Computed values

Calculations on K3NaFe2O8 in P-3m1 with DFT-r2SCAN yield an a-axis lattice constant of 5.771 Å and a length of lattice vector c of 7.482 Å. Measurements on it find a = 5.827, c = 7.542 Å (glaserite type, powder X-ray diffraction).
Calculations on LiC2HO2 in P-1 with DFT-PBEsol yield an a-axis lattice constant of 3.327 Å, a b-axis lattice constant of 4.921 Å and a length of lattice vector c of 7.451 Å. Measurements on it find a = 3.339, b = 4.93, c = 7.474 Å (120 K, X-ray diffraction, on the paper's own axes).